When the (11-20) surface of Al2CS (R3m) (8.6 Å film) is calculated with PET-OMAD-S (machine-learned potential), the surface energy is 1.26 J/m².

When wurtzite InN is calculated with HSE06, the calculated band gap is 0.73 eV. Measurements on InN (P63mc) find a band gap of 0.7 eV (photoluminescence).

When PdPb2(1 0 0) (I4/mcm, No. 140) (10.5 Å thick film) is calculated with PBE, the surface energy is 0.50 J/m².

When CuPt-ordered In0.5Ga0.5Sb (R3m, No. 160) is calculated with PBE, the volume is 33.3 Å³ per atom.